Simulation summary

With PBEsol, we obtain for stannite Cu2HgGeS4 in I-42m (+1% biaxial strain in the (110) plane, other dimensions held) (remark: without LO-TO splitting) an ω_max(Γ) of 356 1/cm.
With PBEsol, we obtain for NiO in P42/mmc, No. 131 a density of states within about 0.4 eV of the Fermi energy of 0.481 states/eV per atom, a shear modulus (VRH average) of 56.16 GPa, a VRH Young's modulus of 154.7 GPa, a C11 of 301.8 GPa, a C12 of 104.3 GPa and a C13 of 178.2 GPa. Measurements on NiO (Fm-3m) find a shear modulus of 90.8 GPa (at 298 K, from the elastic constants) and a Young's modulus of 220 GPa (298 K, fully dense).